Computed values

Q: What does HSE06 give for AlIn$_2$N$_3$ (P3m1) (-3% biaxial strain in the (0001) plane)?
A: The theoretical min. direct gap is 1.285 eV.

Q: What does GLLB-SC give for HgMgS$_2$ (Cm)?
A: The theoretical min. direct gap is 2.934 eV.

Q: What does r²SCAN give for Ag5BiF8 (C2/m)?
A: The theoretical min. direct gap is 1.945 eV.

Q: What does PBEsol give for MgCdZn4S6 (P3m1)?
A: The theoretical min. direct gap is 1.674 eV.

Task: estimate the HSE06 result for CsK2Br3 (I4/mmm).
Answer: theoretical min. direct gap 5.411 eV

Task: estimate the r²SCAN result for delafossite GaCuO$_2$ (R-3m) (+1.6% uniaxial strain along [0001], other dimensions held).
Answer: theoretical min. direct gap 2.035 eV
Experimentally, unstrained GaCuO2 (Pna21) has a band gap of 1.47 eV (powder, diffuse reflectance absorption edge).

Q: What does HSE06 give for MgBa$_4$S$_5$ (R-3m)?
A: The theoretical min. direct gap is 3.308 eV, the reciprocal of the direction-averaged inverse hole effective mass is 0.780 mₑ, the arithmetic mean of the Voigt and Reuss shear moduli is 19.77 GPa, the polycrystalline Young's modulus (Hill) is 52.17 GPa, the elastic tensor component C$_{11}$ is 65.12 GPa and the elastic tensor component C$_{12}$ is 42.07 GPa.

Task: estimate the DD-RSH-CAM result for Ga$_3$AlCaO$_7$ (P1).
Answer: theoretical min. direct gap 6.965 eV

Q: What does PBEsol give for LaLiTe$_2$ (P3m1) (on the lattice of LiYTe2)?
A: The theoretical min. direct gap is 1.427 eV.

Task: estimate the HISS+SOC result for HgCuAuGeS$_4$ (I-4).
Answer: theoretical min. direct gap 1.211 eV and reciprocal of the direction-averaged inverse hole effective mass 0.367 mₑ

Q: What does GW (G0W0 from r2SCAN) give for Zn$_2$SeTe (P3m1)?
A: The theoretical min. direct gap is 1.762 eV.
Measurements on ZnSe0.5Te0.5 (alloy, F-43m) find a band gap of 2.12 eV.

Task: estimate the HSE06 result for AlHfNbO6 (P-31c).
Answer: theoretical min. direct gap 4.267 eV

Q: What does HSE06 give for Hg$_2$ZnMgSeTe$_3$ (Pmm2)?
A: The theoretical min. direct gap is 0.948 eV.

Q: What does HSE06 give for stannite HgCu$_2$SiTe$_4$ (I-42m) (+0.8% uniaxial strain along [100])?
A: The theoretical min. direct gap is 0.807 eV.

Task: estimate the TASK result for Ga3AlBAs5 (R3m) (on the lattice of Ga3AlBP5).
Answer: theoretical min. direct gap 0.780 eV

Task: estimate the HSE06 result for PbAl2O4 (P6322).
Answer: theoretical min. direct gap 4.562 eV

Q: What does HSE06 give for MgGe$_4$O$_9$ (C2)?
A: The theoretical min. direct gap is 4.890 eV.

Q: What does HSE06 give for AlIn$_3$Se$_6$ (R3) (-1.5% biaxial strain in the (0001) plane)?
A: The theoretical min. direct gap is 0.721 eV.

Task: estimate the DSH+SOC result for AuNaRb$_3$ICl$_2$ (Pm) (+0.75% shear strain between [100] and [010]).
Answer: theoretical min. direct gap 4.802 eV

Task: estimate the HSE06 result for Mg$_2$SSe (R-3m) (+0.5% biaxial strain in the (0001) plane).
Answer: theoretical min. direct gap 3.700 eV, ΔE vs. the undeformed cell 0.399 meV per atom and mean biaxial stress (tension positive) 0.795 GPa

Q: What does HSE06 give for AgKSe (P6$_3$/mmc)?
A: The theoretical min. direct gap is 1.048 eV.

Q: What does HSE06+D3(BJ) give for PtSn$_2$S$_3$Se$_3$ (P3m1) (at 2 GPa)?
A: The theoretical min. direct gap is 1.707 eV.

Task: estimate the rev-vdW-DF2+U result for HfO$_2$ (Pbcn).
Answer: theoretical min. direct gap 4.700 eV
In the lab, HfO2 (monoclinic, P21/c) shows a smallest direct gap of 5.61 eV (powder, 300 K, diffuse reflectance).

Task: estimate the CAM-B3LYP result for Zr$_2$HfSiO$_8$ (I-42m) (at 5 GPa).
Answer: theoretical min. direct gap 9.560 eV